DFT results

PBEsol+D3(BJ) predicts that the (010) surface of CsGaCl3 (P-1) (13.3 Å film) has an electron affinity of 2.1 eV.
DFT (r2SCAN) gives a (11$\bar{2}$0)-oriented AcCsS$_2$ surface (R$\bar{3}$m) (6.6-Å-thick slab) a surface energy of 0.7 J/m2.
HISS predicts that AlFe$_2$B$_2$ (P4/mbm) has a net moment of 0.7 μB/atom. When AlFe2B2 (Cmmm) is measured, the net moment is 0.48 μB/atom (at 2 K, by magnetometry, on a single crystal).
DFT (r2SCAN) gives AcLi$_3$AsP (C2/m) a volume of 20 Å³/atom.